Q: What does Boltzmann equation in r2SCAN+rVV10 give for Hg2Sn2Sb3P (C2)?
A: The share of the lattice thermal conductivity that is tunnelling between modes at 300 K by the Boltzmann equation in r2SCAN is 7.62 % and the mean width of the phonons, as a share of their frequency, at 300 K by the Boltzmann equation in r2SCAN is 3.09 %.

Task: estimate the Boltzmann equation in r2SCAN+rVV10 result for Ca2BN (C2/m).
Answer: share of the lattice thermal conductivity that is tunnelling between modes at 300 K by the Boltzmann equation in r2SCAN 0.93 % and mean width of the phonons, as a share of their frequency, at 300 K by the Boltzmann equation in r2SCAN 1.23 %

In experiments on BaTi4O9 (Pmmn), the thermal conductivity is 0.02 W/(cm K) (ceramic, 298 K).
Task: estimate the Boltzmann equation in r2SCAN result for BaTi₄O₉ (Pmmn).
Answer: share of the lattice thermal conductivity that is tunnelling between modes at 300 K by the Boltzmann equation in r2SCAN 29.36 %, ratio of the best direction's lattice thermal conductivity to the worst's at 300 K by the Boltzmann equation in r2SCAN 2.17, lattice thermal conductivity in its worst direction at 300 K by the Boltzmann equation in r2SCAN 1.62 W/(m K), mean width of the phonons, as a share of their frequency, at 300 K by the Boltzmann equation in r2SCAN 4.16 % and mean lattice thermal conductivity in r2SCAN at 300 K 2.36 W/(m K)

Q: What does Boltzmann equation in r2SCAN give for ilmenite CdSnO3 (R-3)?
A: The share of the lattice thermal conductivity that is tunnelling between modes at 300 K by the Boltzmann equation in r2SCAN is 2.86 %, the ratio of the best direction's lattice thermal conductivity to the worst's at 300 K by the Boltzmann equation in r2SCAN is 1.44, the lattice thermal conductivity in its worst direction at 300 K by the Boltzmann equation in r2SCAN is 6.43 W/(m K), the mean width of the phonons, as a share of their frequency, at 300 K by the Boltzmann equation in r2SCAN is 1.71 % and the mean lattice thermal conductivity in r2SCAN at 300 K is 8.3 W/(m K).

Q: What does Boltzmann equation in r2SCAN+rVV10 give for ordered AlSb₀.₅As₀.₅ (P4̄m2)?
A: The share of the lattice thermal conductivity that is tunnelling between modes at 300 K by the Boltzmann equation in r2SCAN is 0.00 %, the ratio of the best direction's lattice thermal conductivity to the worst's at 300 K by the Boltzmann equation in r2SCAN is 1.22, the lattice thermal conductivity in its worst direction at 300 K by the Boltzmann equation in r2SCAN is 44.38 W/(m K), the mean width of the phonons, as a share of their frequency, at 300 K by the Boltzmann equation in r2SCAN is 0.20 % and the mean lattice thermal conductivity in r2SCAN with dispersion forces at 300 K is 51.0 W/(m K).

Q: What does Boltzmann equation in r2SCAN+rVV10 give for Al₄SnSb₂Te (I4̄2m)?
A: The share of the lattice thermal conductivity that is tunnelling between modes at 300 K by the Boltzmann equation in r2SCAN is 0.46 %, the ratio of the best direction's lattice thermal conductivity to the worst's at 300 K by the Boltzmann equation in r2SCAN is 1.15, the lattice thermal conductivity in its worst direction at 300 K by the Boltzmann equation in r2SCAN is 24.46 W/(m K), the mean width of the phonons, as a share of their frequency, at 300 K by the Boltzmann equation in r2SCAN is 0.44 % and the mean lattice thermal conductivity at 300 K by the Boltzmann equation in r2SCAN is 26.94 W/(m K).

Q: What does Boltzmann equation in r2SCAN give for Gd2Ti2O5S2 (I4/mmm)?
A: The share of the lattice thermal conductivity that is tunnelling between modes at 300 K by the Boltzmann equation in r2SCAN is 7.69 % and the mean width of the phonons, as a share of their frequency, at 300 K by the Boltzmann equation in r2SCAN is 2.97 %.

Task: estimate the Boltzmann equation in r2SCAN+rVV10 result for Ba₃AlP₃ (Cmce).
Answer: share of the lattice thermal conductivity that is tunnelling between modes at 300 K by the Boltzmann equation in r2SCAN 11.76 %, ratio of the best direction's lattice thermal conductivity to the worst's at 300 K by the Boltzmann equation in r2SCAN 1.20, lattice thermal conductivity in its worst direction at 300 K by the Boltzmann equation in r2SCAN 1.37 W/(m K), mean width of the phonons, as a share of their frequency, at 300 K by the Boltzmann equation in r2SCAN 2.65 % and mean lattice thermal conductivity in r2SCAN with dispersion forces at 300 K 1.52 W/(m K)

Task: estimate the Boltzmann equation in r2SCAN result for Ga₂SnTe (I4̄2d).
Answer: share of the lattice thermal conductivity that is tunnelling between modes at 300 K by the Boltzmann equation in r2SCAN 1.45 %, ratio of the best direction's lattice thermal conductivity to the worst's at 300 K by the Boltzmann equation in r2SCAN 1.12, lattice thermal conductivity in r2SCAN at 300 K in the worst direction 8.20 W/(m K), mean width of the phonons, as a share of their frequency, at 300 K by the Boltzmann equation in r2SCAN 1.14 % and mean lattice thermal conductivity at 300 K by the Boltzmann equation in r2SCAN 8.88 W/(m K)

Q: What does Boltzmann equation in r2SCAN give for CaSO₃ (R3̄)?
A: The share of the lattice thermal conductivity that is tunnelling between modes at 300 K by the Boltzmann equation in r2SCAN is 39.74 %, the ratio of the best direction's lattice thermal conductivity to the worst's at 300 K by the Boltzmann equation in r2SCAN is 1.40, the lattice thermal conductivity in its worst direction at 300 K by the Boltzmann equation in r2SCAN is 1.28 W/(m K), the mean width of the phonons, as a share of their frequency, at 300 K by the Boltzmann equation in r2SCAN is 4.82 % and the mean lattice thermal conductivity in r2SCAN at 300 K is 1.45 W/(m K).

Q: What does Boltzmann equation in r2SCAN give for Ca₃SbBO₃ (P6₃/mmc)?
A: The share of the lattice thermal conductivity that is tunnelling between modes at 300 K by the Boltzmann equation in r2SCAN is 9.61 %, the ratio of the best direction's lattice thermal conductivity to the worst's at 300 K by the Boltzmann equation in r2SCAN is 1.17, the lattice thermal conductivity in r2SCAN at 300 K in the worst direction is 2.59 W/(m K), the mean width of the phonons, as a share of their frequency, at 300 K by the Boltzmann equation in r2SCAN is 4.49 % and the mean lattice thermal conductivity at 300 K by the Boltzmann equation in r2SCAN is 2.73 W/(m K).

Task: estimate the Boltzmann equation in r2SCAN+rVV10 result for TlLaTe₂ (R3̄m).
Answer: share of the lattice thermal conductivity that is tunnelling between modes at 300 K by the Boltzmann equation in r2SCAN 5.50 %, ratio of the best direction's lattice thermal conductivity to the worst's at 300 K by the Boltzmann equation in r2SCAN 1.25, lattice thermal conductivity in its worst direction at 300 K by the Boltzmann equation in r2SCAN 0.99 W/(m K), mean width of the phonons, as a share of their frequency, at 300 K by the Boltzmann equation in r2SCAN 3.42 % and mean lattice thermal conductivity in r2SCAN with dispersion forces at 300 K 1.16 W/(m K)

Task: estimate the Boltzmann equation in r2SCAN result for CuCd2GaS4 (I-42m).
Answer: share of the lattice thermal conductivity that is tunnelling between modes at 300 K by the Boltzmann equation in r2SCAN 2.09 %, ratio of the best direction's lattice thermal conductivity to the worst's at 300 K by the Boltzmann equation in r2SCAN 1.17, lattice thermal conductivity in its worst direction at 300 K by the Boltzmann equation in r2SCAN 4.78 W/(m K), mean width of the phonons, as a share of their frequency, at 300 K by the Boltzmann equation in r2SCAN 2.51 %, mean lattice thermal conductivity at 300 K by the Boltzmann equation in r2SCAN 5.32 W/(m K) and mean lattice thermal conductivity in r2SCAN at 300 K in grains of 20 nm 1.33 W/(m K)

Q: What does Boltzmann equation in r2SCAN give for BeSiSbP (Cc)?
A: The share of the lattice thermal conductivity that is tunnelling between modes at 300 K by the Boltzmann equation in r2SCAN is 0.00 %, the ratio of the lattice thermal conductivity in r2SCAN at 300 K in the best direction to that in the worst is 1.11, the lattice thermal conductivity in r2SCAN at 300 K in the worst direction is 45.62 W/(m K), the mean width of the phonons, as a share of their frequency, in r2SCAN at 300 K is 0.3 % and the mean lattice thermal conductivity at 300 K by the Boltzmann equation in r2SCAN is 47.51 W/(m K).

Task: estimate the Boltzmann equation in r2SCAN result for AgZnInTe₃ (Cm).
Answer: share of the lattice thermal conductivity that is tunnelling between modes at 300 K by the Boltzmann equation in r2SCAN 2.40 %, ratio of the best direction's lattice thermal conductivity to the worst's at 300 K by the Boltzmann equation in r2SCAN 1.24, lattice thermal conductivity in its worst direction at 300 K by the Boltzmann equation in r2SCAN 2.31 W/(m K), mean width of the phonons, as a share of their frequency, at 300 K by the Boltzmann equation in r2SCAN 2.65 % and mean lattice thermal conductivity at 300 K by the Boltzmann equation in r2SCAN 2.57 W/(m K)

Q: What does Boltzmann equation in r2SCAN+rVV10 give for In₂GeSe (I4̄2d)?
A: The share of the lattice thermal conductivity that is tunnelling between modes at 300 K by the Boltzmann equation in r2SCAN is 1.69 %, the ratio of the best direction's lattice thermal conductivity to the worst's at 300 K by the Boltzmann equation in r2SCAN is 1.06, the lattice thermal conductivity in its worst direction at 300 K by the Boltzmann equation in r2SCAN is 6.15 W/(m K), the mean width of the phonons, as a share of their frequency, at 300 K by the Boltzmann equation in r2SCAN is 1.58 % and the mean lattice thermal conductivity in r2SCAN with dispersion forces at 300 K is 6.38 W/(m K).

Q: What does Boltzmann equation in r2SCAN+rVV10 give for ordered Mg₀.₂Cd₀.₈Se (I4̄)?
A: The share of the lattice thermal conductivity that is tunnelling between modes at 300 K by the Boltzmann equation in r2SCAN is 2.55 %, the ratio of the lattice thermal conductivity in r2SCAN with dispersion forces at 300 K in the best direction to that in the worst is 1.19, the lattice thermal conductivity in r2SCAN with dispersion forces at 300 K in the worst direction is 3.78 W/(m K), the mean width of the phonons, as a share of their frequency, in r2SCAN with dispersion forces at 300 K is 2.1 % and the mean lattice thermal conductivity at 300 K by the Boltzmann equation in r2SCAN is 4.26 W/(m K).

When GeSe (Pnma) is measured, the thermal conductivity is 2.5 W/(m K) (300 K).
Q: What does Boltzmann equation in r2SCAN+rVV10 give for alpha-GeSe (Pnma)?
A: The share of the lattice thermal conductivity that is tunnelling between modes at 300 K by the Boltzmann equation in r2SCAN is 3.00 %, the ratio of the best direction's lattice thermal conductivity to the worst's at 300 K by the Boltzmann equation in r2SCAN is 6.43, the lattice thermal conductivity in its worst direction at 300 K by the Boltzmann equation in r2SCAN is 1.40 W/(m K), the mean width of the phonons, as a share of their frequency, at 300 K by the Boltzmann equation in r2SCAN is 1.00 % and the mean lattice thermal conductivity at 300 K by the Boltzmann equation in r2SCAN is 4.68 W/(m K).

In the lab, B (rhombic) shows a thermal conductivity of 27.4 W/(m K) (298 K).
Q: What does Boltzmann equation in r2SCAN give for γ-orthorhombic B?
A: The share of the lattice thermal conductivity that is tunnelling between modes at 300 K by the Boltzmann equation in r2SCAN is 1.31 %, the ratio of the best direction's lattice thermal conductivity to the worst's at 300 K by the Boltzmann equation in r2SCAN is 2.22, the lattice thermal conductivity in r2SCAN at 300 K in the worst direction is 27.9 W/(m K), the mean width of the phonons, as a share of their frequency, at 300 K by the Boltzmann equation in r2SCAN is 0.58 % and the mean lattice thermal conductivity at 300 K by the Boltzmann equation in r2SCAN is 42.98 W/(m K).

Task: estimate the Boltzmann equation in r2SCAN+rVV10 result for MgCdTe2 (R3m).
Answer: share of the lattice thermal conductivity that is tunnelling between modes at 300 K by the Boltzmann equation in r2SCAN 1.00 %, ratio of the best direction's lattice thermal conductivity to the worst's at 300 K by the Boltzmann equation in r2SCAN 1.15, lattice thermal conductivity in its worst direction at 300 K by the Boltzmann equation in r2SCAN 5.27 W/(m K), mean width of the phonons, as a share of their frequency, at 300 K by the Boltzmann equation in r2SCAN 1.40 % and mean lattice thermal conductivity in r2SCAN with dispersion forces at 300 K 5.8 W/(m K)

Task: estimate the Boltzmann equation in r2SCAN result for chalcopyrite BeSnP₂.
Answer: share of the lattice thermal conductivity that is tunnelling between modes at 300 K by the Boltzmann equation in r2SCAN 0.39 %, ratio of the best direction's lattice thermal conductivity to the worst's at 300 K by the Boltzmann equation in r2SCAN 1.12, lattice thermal conductivity in its worst direction at 300 K by the Boltzmann equation in r2SCAN 33.06 W/(m K), mean width of the phonons, as a share of their frequency, at 300 K by the Boltzmann equation in r2SCAN 0.28 % and mean lattice thermal conductivity at 300 K by the Boltzmann equation in r2SCAN 35.65 W/(m K)

In experiments on SiC (6H, P63mc), the thermal conductivity is 4.9 W/(cm K) (293 K, doping 1e17 cm-3).
Task: estimate the Boltzmann equation in r2SCAN result for 27R-SiC (R3m).
Answer: share of the lattice thermal conductivity that is tunnelling between modes at 300 K by the Boltzmann equation in r2SCAN 0.00 %, ratio of the best direction's lattice thermal conductivity to the worst's at 300 K by the Boltzmann equation in r2SCAN 1.32, lattice thermal conductivity in its worst direction at 300 K by the Boltzmann equation in r2SCAN 302.85 W/(m K), mean width of the phonons, as a share of their frequency, at 300 K by the Boltzmann equation in r2SCAN 0.10 % and mean lattice thermal conductivity in r2SCAN at 300 K 366.86 W/(m K)

Task: estimate the Boltzmann equation in r2SCAN result for Al2SiTe (I-42d).
Answer: share of the lattice thermal conductivity that is tunnelling between modes at 300 K by the Boltzmann equation in r2SCAN 0.67 %, ratio of the best direction's lattice thermal conductivity to the worst's at 300 K by the Boltzmann equation in r2SCAN 1.11, lattice thermal conductivity in its worst direction at 300 K by the Boltzmann equation in r2SCAN 14.78 W/(m K), mean width of the phonons, as a share of their frequency, at 300 K by the Boltzmann equation in r2SCAN 0.67 %, mean lattice thermal conductivity at 300 K by the Boltzmann equation in r2SCAN 15.83 W/(m K) and mean lattice thermal conductivity in r2SCAN at 300 K in grains of 50 nm 4.5 W/(m K)

Q: What does Boltzmann equation in r2SCAN give for CdSnTeO₆ (P312)?
A: The share of the lattice thermal conductivity that is tunnelling between modes at 300 K by the Boltzmann equation in r2SCAN is 1.89 %, the ratio of the best direction's lattice thermal conductivity to the worst's at 300 K by the Boltzmann equation in r2SCAN is 1.77, the lattice thermal conductivity in its worst direction at 300 K by the Boltzmann equation in r2SCAN is 5.31 W/(m K), the mean width of the phonons, as a share of their frequency, at 300 K by the Boltzmann equation in r2SCAN is 1.02 % and the mean lattice thermal conductivity in r2SCAN at 300 K is 8 W/(m K).

Task: estimate the Boltzmann equation in r2SCAN result for KCuZrS₃ (Cmcm).
Answer: share of the lattice thermal conductivity that is tunnelling between modes at 300 K by the Boltzmann equation in r2SCAN 7.95 %, ratio of the best direction's lattice thermal conductivity to the worst's at 300 K by the Boltzmann equation in r2SCAN 4.90, lattice thermal conductivity in its worst direction at 300 K by the Boltzmann equation in r2SCAN 0.82 W/(m K), mean width of the phonons, as a share of their frequency, at 300 K by the Boltzmann equation in r2SCAN 3.25 % and mean lattice thermal conductivity at 300 K by the Boltzmann equation in r2SCAN 2.55 W/(m K)

Task: estimate the Boltzmann equation in r2SCAN+rVV10 result for BiInSe₃ (P2₁/m).
Answer: share of the lattice thermal conductivity that is tunnelling between modes at 300 K by the Boltzmann equation in r2SCAN 18.63 %, ratio of the best direction's lattice thermal conductivity to the worst's at 300 K by the Boltzmann equation in r2SCAN 2.03, lattice thermal conductivity in its worst direction at 300 K by the Boltzmann equation in r2SCAN 0.69 W/(m K), mean width of the phonons, as a share of their frequency, at 300 K by the Boltzmann equation in r2SCAN 4.57 % and mean lattice thermal conductivity at 300 K by the Boltzmann equation in r2SCAN 1.07 W/(m K)

Task: estimate the Boltzmann equation in r2SCAN result for MgHgSi₂P₄ (I4̄).
Answer: share of the lattice thermal conductivity that is tunnelling between modes at 300 K by the Boltzmann equation in r2SCAN 1.66 %, ratio of the best direction's lattice thermal conductivity to the worst's at 300 K by the Boltzmann equation in r2SCAN 1.02, lattice thermal conductivity in its worst direction at 300 K by the Boltzmann equation in r2SCAN 7.10 W/(m K), mean width of the phonons, as a share of their frequency, at 300 K by the Boltzmann equation in r2SCAN 1.19 % and mean lattice thermal conductivity in r2SCAN at 300 K 7.22 W/(m K)

Task: estimate the Boltzmann equation in r2SCAN+rVV10 result for MgIn₂Te₄ (I4̄).
Answer: share of the lattice thermal conductivity that is tunnelling between modes at 300 K by the Boltzmann equation in r2SCAN 1.35 %, ratio of the best direction's lattice thermal conductivity to the worst's at 300 K by the Boltzmann equation in r2SCAN 1.21, lattice thermal conductivity in its worst direction at 300 K by the Boltzmann equation in r2SCAN 2.62 W/(m K), mean width of the phonons, as a share of their frequency, at 300 K by the Boltzmann equation in r2SCAN 1.09 % and mean lattice thermal conductivity at 300 K by the Boltzmann equation in r2SCAN 2.80 W/(m K)

Task: estimate the Boltzmann equation in r2SCAN+rVV10 result for tetragonal BiOBr.
Answer: share of the lattice thermal conductivity that is tunnelling between modes at 300 K by the Boltzmann equation in r2SCAN 3.34 %, ratio of the best direction's lattice thermal conductivity to the worst's at 300 K by the Boltzmann equation in r2SCAN 5.04, lattice thermal conductivity in its worst direction at 300 K by the Boltzmann equation in r2SCAN 0.97 W/(m K), mean width of the phonons, as a share of their frequency, at 300 K by the Boltzmann equation in r2SCAN 3.20 % and mean lattice thermal conductivity in r2SCAN with dispersion forces at 300 K 3.59 W/(m K)

Q: What does Boltzmann equation in r2SCAN give for SrZr(BO₃)₂ (R3̄)?
A: The share of the lattice thermal conductivity that is tunnelling between modes at 300 K by the Boltzmann equation in r2SCAN is 6.27 %, the ratio of the best direction's lattice thermal conductivity to the worst's at 300 K by the Boltzmann equation in r2SCAN is 1.51, the lattice thermal conductivity in r2SCAN at 300 K in the worst direction is 3.48 W/(m K), the mean width of the phonons, as a share of their frequency, at 300 K by the Boltzmann equation in r2SCAN is 2.26 % and the mean lattice thermal conductivity at 300 K by the Boltzmann equation in r2SCAN is 4.66 W/(m K).

Task: estimate the Boltzmann equation in r2SCAN result for SrAl(BO3)F2 (P-62c).
Answer: share of the lattice thermal conductivity that is tunnelling between modes at 300 K by the Boltzmann equation in r2SCAN 18.61 %, ratio of the best direction's lattice thermal conductivity to the worst's at 300 K by the Boltzmann equation in r2SCAN 1.15, lattice thermal conductivity in its worst direction at 300 K by the Boltzmann equation in r2SCAN 1.70 W/(m K), mean width of the phonons, as a share of their frequency, at 300 K by the Boltzmann equation in r2SCAN 4.66 % and mean lattice thermal conductivity in r2SCAN at 300 K 1.87 W/(m K)

Task: estimate the Boltzmann equation in r2SCAN+rVV10 result for Ra₅MoN₅ (C2/m).
Answer: share of the lattice thermal conductivity that is tunnelling between modes at 300 K by the Boltzmann equation in r2SCAN 9.48 %, ratio of the best direction's lattice thermal conductivity to the worst's at 300 K by the Boltzmann equation in r2SCAN 2.26, lattice thermal conductivity in its worst direction at 300 K by the Boltzmann equation in r2SCAN 0.86 W/(m K), mean width of the phonons, as a share of their frequency, at 300 K by the Boltzmann equation in r2SCAN 3.62 % and mean lattice thermal conductivity in r2SCAN with dispersion forces at 300 K 1.56 W/(m K)